cobalt(110) surface (No. 225), slab thickness = 12.2 Å by DFT (r2SCAN) (remark: doubtful) -> work function 4.5 eV [lab value: Co (fcc, Fm-3m): work function 5 eV]
vanadium dioxide(R), (100) face, slab thickness = 9.1 Å by DFT (r2SCAN) -> work function 6.0 eV [lab value: VO2 (P21/c): work function 4.81 eV]
D022 VNi3(100) surface (No. 139), slab thickness = 5.3 Å by WC -> work function 4.3 eV
MnP-type nickel monosilicide(001) surface (No. 62), slab thickness = 11.3 Å by DFT (r2SCAN) -> work function 4.5 eV [lab value: NiSi (Pnma): work function 4.82 eV]
W2MoSi6 (C222), (001) surface, 19.8 Å film by DFT-LDA -> work function 4.5 eV
cubic scandium mononitride(110) surface, slab thickness = 4.7 Å by DFT (PBE) -> work function 3.3 eV
manganese monosulfide, (001) film, thickness ~12 Å, Fe replacing the outermost Mn atoms by DFT (PBEsol) -> work function 4.6 eV
C40 tantalum disilicide(0001) surface, slab thickness = 4.4 Å by DFT-LDA -> work function 4.6 eV [lab value: TaSi2 (P6222): work function 4.71 eV (298 K)]
CuAl3(010) surface (No. 12), slab thickness = 9.8 Å by DFT-LDA -> work function 4.3 eV
Ge3C(100) surface (No. 115), slab thickness = 5.4 Å by DFT (PBEsol) -> work function 4.8 eV
Ru2Co3Si5(110) surface (No. 123), slab thickness = 4.1 Å by DFT (r2SCAN) -> work function 5.0 eV
AuIn2 (Fm-3m), (111) surface, 15.1 Å film by DFT (r2SCAN) -> work function 4.2 eV
WSSe (R3m), sheet, 5 layers by PBE+D3(BJ) (remark: doubtful) -> work function 5.6 eV
KMnS2(001) surface (No. 15), slab thickness = 4.9 Å by RPBE+U -> work function 4.7 eV
HfPtSi2(100) surface (No. 31), slab thickness = 4.1 Å by DFT (PBE) -> work function 4.5 eV
FeOCl-type titanium nitride iodide, sheet, 2-layer by PBE+D3(BJ) -> work function 5.3 eV
WC-type molybdenum phosphide(11-20) surface, slab thickness = 6.4 Å by DFT (r2SCAN) -> work function 4.6 eV
ordered PtGe0.5Si0.5(100) surface (No. 51), slab thickness = 9.9 Å by RPBE -> work function 4.6 eV
AlCu, (001) film, ~13 Å thick, indexed on the ordered crystal's axes, outermost Cu replaced by Ag by DFT (r2SCAN) -> work function 4.2 eV
Y4C4I3Br, sheet by DFT (PBE) (remark: doubtful) -> work function 4.4 eV
NbWS2Te2, sheet by DFT (r2SCAN) (remark: doubtful) -> work function 4.9 eV
TiNbCu2 (P2/m), (100) surface, 9.6 Å film by DFT (PBEsol) -> work function 3.9 eV
AuCu3Sn4(10-10) surface (No. 164), slab thickness = 11.0 Å by DFT (PBE) -> work function 4.3 eV
2H-tantalum(IV) sulfide (No. 194), sheet, thickness 1 layer by DFT-LDA -> work function 6.2 eV [lab value: TaS2 (P63/mmc): work function 5.6 eV]